DFT results

At the PBEsol level, Ba2Ca4SeS5 (space group C2/m) shows an average volume per atom of 26.2 Å3/atom.

At the OFR2 level, monoclinic Au2GeMg2Si3Sr2 (space group C2) shows a N(E) within ~0.2 eV of EF of 0.247 states/eV per atom.

According to r2SCAN, α-Ti (space group P63/mmc) (+1.5% biaxial strain in the (10-10) plane, other dimensions held) has a N(E) within ~0.2 eV of EF of 0.975 states/eV per atom, a ⟨vF⟩ of 3.000 10⁵ m/s, a direction-averaged Drude plasma frequency of 3.776 eV, a directionally averaged resistivity–mean free path product of 12.36 10⁻¹⁶ Ω m², a strain energy Es of 6.524 meV/atom and a ⟨σ∥⟩ (tension positive) of 3.835 GPa. In experiments on unstrained Ti (P63/mmc), the plasma energy is 2.52 eV (Drude fit by eye to infrared optical constants).

At the SCAN0 level, zinc-blende GaSb (space group F-43m) (+2.4% biaxial strain in the (111) plane) (remark: doubtful) shows a computed electronic band gap of 0.87 eV. When unstrained GaSb (zinc blende, F-43m) is measured, the band gap is 0.72 eV (300 K, optical absorption).

At the rVV10 level, monoclinic In4SSeTe4 (space group Pm) shows a heat of formation of -0.31 eV/atom.

According to PBEsol+DMFT, tetragonal CoP2RuZr (space group I-4m2) has a maximum PM-phase persistent d-shell moment of 0.134 μ_B, a highest instantaneous on-site magnetic moment of the d electrons of 1.418 μ_B and a quasiparticle mass enhancement of 1.171.

At the HSE06 level, trigonal BaI6LaNa (space group P3) shows a ρ_calc of 5.052 g/cc, an average distance from each atom to its closest neighbor of 3.373 Å, a cell parameter a of 8.888 Å, a lattice parameter c of 5.096 Å and an I-site bond distance averaged over the first neighbor shell of 3.724 Å.

According to PBEsol, orthorhombic GeSSeSn (space group Pmmn) (at 1 GPa) has a cell parameter a of 3.964 Å, a unit-cell parameter b of 5.623 Å, a lattice parameter c of 7.979 Å, a ρ_calc of 5.646 g/cc, an average distance from each atom to its closest neighbor of 2.737 Å and a minimum distance from Se to its nearest neighbors of 2.799 Å.

At the PBEsol level, tetragonal AgPdZr4 (space group P4/mmm) shows a bulk modulus B of 124 GPa.

At the OFR2 level, SrCaSn (space group F-43m) (remark: doubtful) shows a mh* (harmonic average over directions) of 0.557 m_e.

According to HSE06, Lu2ZnSb (space group Amm2) has a N(E) within ~0.2 eV of EF of 0.447 states/eV per atom and a ⟨vF⟩ of 4.963 10⁵ m/s.

At the PBEsol+D3(BJ) level, rock-salt CdO (+2.4% biaxial strain in the (001) plane) shows a lowest q = 0 optical phonon frequency ν_opt (minus sign if imaginary) of 206.6 cm⁻¹.

According to HSE06+D3(BJ), monoclinic AsS (space group C2/m) (remark: doubtful) has a computed electronic band gap of 0.27 eV. In experiments on AsS (realgar, P21/c), the band gap is 2.5 eV.

According to r2SCAN, monoclinic O4ScY (space group Cm) (at 6 GPa) (remark: without LO-TO splitting) has a highest-frequency Γ mode without LO–TO splitting of 945 cm⁻¹.

At the PET-MAD-S 1.6+D3(BJ) (machine-learned potential) level, rhombohedral Cd4HgTe5 (space group R3m) (remark: without LO-TO splitting) shows a highest-frequency Γ mode without LO–TO splitting of 162 cm⁻¹.

According to PBEsol+DMFT, orthorhombic Br3FK2V (space group Immm) (on the lattice of K2VCl3F) has a maximum PM-phase persistent d-shell moment of 2.961 μ_B and a highest instantaneous on-site magnetic moment of the d electrons of 3.028 μ_B.

At the PBEsol level, InGa5PSb5 (space group P3m1) shows an average volume per atom of 28.0 Å3/atom.

At the PBEsol level, Cu3V2O8 (space group P-1) (remark: doubtful: it relaxed to a cell whose proportions differ from the given one's by over 8%) shows an average volume per atom of 11.7 Å3/atom. In experiments on it, the volume is 11.98 Å³/atom (diffraction).

According to rVV10, trigonal GeScTe3 (space group P-31m) has a heat of formation of -0.62 eV/atom.

At the r2SCAN level, hexagonal PdSiZr (space group P-6m2) shows a N(E) within ~0.4 eV of EF of 0.417 states/eV per atom, a direction-averaged Drude plasma frequency of 4.408 eV, an ωp (basal plane) of 3.653 eV, a c-axis Drude plasma frequency of 5.622 eV, a directionally averaged resistivity–mean free path product of 15.29 10⁻¹⁶ Ω m² and a ρλ perpendicular to the c-axis of 20.68 10⁻¹⁶ Ω m².

At the rVV10 level, tetragonal BiHf2SbSc2 (space group I4mm) shows a N(E) within ~0.2 eV of EF of 0.958 states/eV per atom.

At the HSE06 level, tetragonal Pt4Sb (space group I4/m) shows an average volume per atom of 16.3 Å3/atom.

At the SevenNet-0 (machine-learned potential) level, tetragonal Ag4AsCuGa (space group P4/mmm) (remark: doubtful: it relaxed to a cell whose proportions differ from the given one's by over 8%) shows an average volume per atom of 18.3 Å3/atom.

According to PBEsol, tetragonal CuPt6Sc (space group P4/mmm) has an average volume per atom of 14.8 Å3/atom.

At the r2SCAN level, trigonal As4GaIn3 (space group P-3m1) shows an average volume per atom of 22.2 Å3/atom.

According to evGW0@r2SCAN, monoclinic Ag3Br5Na2 (space group C2/m) has a computed lowest direct bandgap of 3.508 eV.

At the PBEsol level, MoPt2-type VPt2 (space group Immm) shows an average volume per atom of 14.2 Å3/atom. Experiment gives it a volume of 14.39 Å³/atom (diffraction).

According to PBEsol, tetragonal Al5AsN4 (space group I-4m2) has a lowest q = 0 optical phonon frequency ν_opt (minus sign if imaginary) of 96.21 cm⁻¹.

At the HSE06 level, tetragonal AlSb (space group P42/mnm) shows an average volume per atom of 30.9 Å3/atom. When AlSb (F-43m) is measured, the volume is 28.86 Å³/atom (diffraction).

At the optB88-vdW level, TiAuIn2 (space group P4/mmm) shows an average volume per atom of 19.6 Å3/atom.

According to MACE-MPA-0 (machine-learned potential), GaPOS3 (space group P1) has a shear modulus (VRH average) of 13.68 GPa, an aggregate Young's modulus Y (VRH) of 33.46 GPa, a ν (Hill average) of 0.223, a polycrystalline longitudinal sound velocity of 3.781 km/s, a polycrystalline transverse sound velocity of 2.257 km/s and a Debye characteristic temperature from elastic data of 265.6 K.

At the GFN1-xTB (tight binding) level, cubic Ag7Si (space group Fm-3m) shows a shear modulus (VRH average) of 18.60 GPa, an aggregate Young's modulus Y (VRH) of 52.96 GPa, a C11 of 131.0 GPa, a C12 of 107.3 GPa, a C44 of 25.18 GPa and a ν (Hill average) of 0.423.